{"formula": "In2GaP3", "sg": "I-4m2", "case": "(100) surface, 8.2 Å film", "xc": "PBE+D3(BJ)", "remark": "doubtful: it includes the strain energy of another functional's geometry", "E_surf [J m-2]": 0.84}
{"formula": "hexagonal titanium arsenide TiAs(11-20) surface", "sg": "#194", "case": "7.2 Å slab", "xc": "DFT (PBEsol)", "E_surf [J m-2]": 1.58}
{"formula": "orthorhombic titanium aluminum silicide Ti2AlSi3(010) surface", "sg": "#38", "case": "3.6 Å slab", "xc": "DFT (PBEsol)", "vacuum work function [eV]": 4.50}
{"formula": "2H-TaS2", "xc": "DFT (r2SCAN)", "DOS within ~0.2 eV of E_F [states/eV per atom]": 0.723}
{"formula": "Zr2SiGe", "sg": "P21/m", "xc": "DFT (PBE)", "atomic volume [Å^3/atom]": 18.3}
{"formula": "romarchite (SnO)", "xc": "PBE+D3(BJ)", "DOS within ~0.2 eV of E_F [states/eV per atom]": 0.036}
{"formula": "tetragonal Cs2CdCl2F2", "sg": "#139", "xc": "DFT (LDA)", "remark": "doubtful: it includes the strain energy of another functional's geometry", "E_f [eV/atom]": -2.14}
{"formula": "ScTaFe3Pt3", "sg": "P-4m2", "case": "neutral Fe-on-Pt antisite (next to 4 Fe, 4 Pt and 4 Sc), under -1% of biaxial strain in the (001) plane, 32-atom cell, from the pure elements", "xc": "PET-OMat-S (machine-learned potential)", "E_f [eV]": 1.79}
{"formula": "trigonal SnSi5C6", "sg": "#156", "xc": "DFT (PBE)", "K_0 [GPa]": 192}
{"formula": "orthorhombic ordered In0.5Ga0.5P(100) surface", "sg": "#31", "case": "8.0 Å slab", "xc": "DFT (PBEsol)", "calculated electronic band gap [eV]": 1.28, "experiment": "In0.5Ga0.5P (phase not stated): band gap 1.83 eV (p-type)"}
{"formula": "cubic potassium rubidium manganese fluoride KRbMn2F6", "sg": "#225", "xc": "DFT (PBEsol)", "remark": "not the ground state", "v_L (polycrystal) [km s⁻¹]": 5.467, "transverse elastic wave velocity in the polycrystal [km s⁻¹]": 2.848, "Debye temperature from elastic constants [K]": 387.5}
{"formula": "tetragonal ordered Hf0.5Ti0.5C(110) surface", "sg": "#123", "case": "8.9 Å slab", "xc": "DFT (PBEsol)", "DOS within ~0.2 eV of E_F [states/eV per atom]": 0.176}
{"formula": "orthorhombic MoSi2C3", "sg": "#44", "xc": "SevenNet-l3i5 (machine-learned potential)", "G_H [GPa]": 74.74, "E_VRH [GPa]": 204.1, "Poisson's ratio ν_H in the Hill approximation": 0.365, "v_L (polycrystal) [km s⁻¹]": 8.714, "transverse elastic wave velocity in the polycrystal [km s⁻¹]": 4.016, "Debye temperature from elastic constants [K]": 601.4}
{"formula": "trigonal Pt3Se4Te2", "sg": "#156", "case": "substitutional In impurity at the Pt site (site 3 of 3), substitution level 1/12", "xc": "DFT (PBE)", "DOS within ~0.4 eV of E_F [states/eV per atom]": 0.274}
{"formula": "Cs3HF2", "sg": "Immm", "xc": "HSE06@PBE", "calculated smallest direct gap [eV]": 4.462}
{"formula": "trigonal ordered ZnS0.5Se0.5", "sg": "#156", "case": "neutral Zn monovacancy (next to 3 S and 1 Se), biaxial ε_∥ = +3% on (0001), 36 atoms/cell", "xc": "DFT (PBEsol)", "remark": "doubtful", "total spin moment per cell [Bohr magnetons]": 0.248, "maximum site-projected spin moment [Bohr magnetons]": 0.045}
{"formula": "NaCrSe2", "sg": "R-3m", "case": "neutral Cr vacancy, 28-atom cell", "xc": "AM05", "remark": "doubtful: the moment doesn't fit the electron count, so bands are partly filled on this k-mesh", "total spin moment per cell [Bohr magnetons]": 15.13, "maximum site-projected spin moment [Bohr magnetons]": 2.822}
{"formula": "4H-Ge(0001) surface", "sg": "#194", "case": "13.1 Å slab, dangling bonds saturated with H", "xc": "DFT (PBE)", "ionisation energy [eV]": 4.31}
{"formula": "rhombohedral aluminum oxide Al2O3", "sg": "#160", "case": "substitutional P impurity at the O site (site 2 of 3), substitution level 1/21", "xc": "MACE-MPA-0 (machine-learned potential)", "ΔE_sub [eV]": 8.76}
{"formula": "Fe3Co2Ni", "sg": "P4/mmm", "case": "Cu substituting for Fe (8-fold site), under -3% of biaxial strain in the (001) plane, 8.33% Cu", "xc": "revPBE", "DOS within ~0.4 eV of E_F [states/eV per atom]": 0.917, "spin polarisation near the Fermi level [%]": -63.75, "total spin moment per cell [Bohr magnetons]": 46.92, "maximum site-projected spin moment [Bohr magnetons]": 2.814}
{"formula": "rhombohedral PbSnSSe(11-20) surface", "sg": "#160", "case": "4.2 Å slab", "xc": "DFT (PBEsol)", "average nearest-neighbour interatomic distance [Å]": 2.665, "geometric slab thickness excluding atomic radii [Å]": 2.097, "minimum nearest-neighbour distance [Å]": 2.605}
{"formula": "trigonal ordered GaSe0.75S0.25", "sg": "#156", "xc": "DFT (LDA)", "calculated largest eigenvalue gap in the neighborhood of the Fermi level [eV]": 0.776, "calculated highest occupied to lowest unoccupied eigenvalue gap [eV]": 0.776}
{"formula": "cubic zirconium platinum silicide ZrPtSi(110) surface", "sg": "#216", "case": "6.5 Å slab", "xc": "rSCAN", "vacuum work function [eV]": 4.02}
{"formula": "tetragonal BaZn2Sn2 intermetallic", "sg": "#129", "case": "(100) facet, 7.1 Å slab", "xc": "DFT (PBEsol)", "average nearest-neighbour interatomic distance [Å]": 2.880, "geometric slab thickness excluding atomic radii [Å]": 5.085, "minimum nearest-neighbour distance [Å]": 2.647}
{"formula": "Cu5Al", "sg": "P2/m", "case": "(001) surface, 6.3 Å film", "xc": "EAM (force field)", "E_surf [J m-2]": 1.30}
{"formula": "orthorhombic iron antimonide FeSb2", "sg": "#58", "xc": "DFT (r2SCAN)", "remark": "doubtful: the gap is so narrow that the bands may be crossed or inverted", "calculated smallest direct gap [eV]": 0.346, "experiment": "smallest direct gap 0.13 eV (marcasite, optical conductivity)"}
{"formula": "Ag5InSn2", "sg": "Pmm2", "xc": "DFT (LDA)", "DOS within ~0.4 eV of E_F [states/eV per atom]": 0.309}
{"formula": "tetragonal nickel iridium germanide NiIrGe", "sg": "#129", "xc": "DFT (PBEsol)", "unit-cell edge length a [Å]": 3.586, "cell parameter along the c axis [Å]": 6.091}
{"formula": "NbPSe", "sg": "Immm", "case": "(001) surface, 6.2 Å film", "xc": "DFT (PBE)", "DOS within ~0.2 eV of E_F [states/eV per atom]": 0.522}
{"formula": "cubic V4GaS8(001) surface", "case": "14.4 Å slab", "xc": "DFT (PBEsol)", "DOS within ~0.2 eV of E_F [states/eV per atom]": 0.528, "spin polarisation near the Fermi level [%]": 13.12, "maximum site-projected spin moment [Bohr magnetons]": 1.104}
{"formula": "hexagonal tantalum molybdenum carbide TaMo2C3", "sg": "#187", "case": "substitutional S impurity at the C site (site 4 of 4), S doping level: 4.17%", "xc": "DFT (PBE)", "DOS within ~0.4 eV of E_F [states/eV per atom]": 0.370}
{"formula": "rhombohedral B2O3", "sg": "#167", "case": "atomically thin sheet, layer count 1", "xc": "SCAN", "remark": "doubtful: it includes the strain energy of another functional's geometry", "E_f [eV/atom]": -2.55}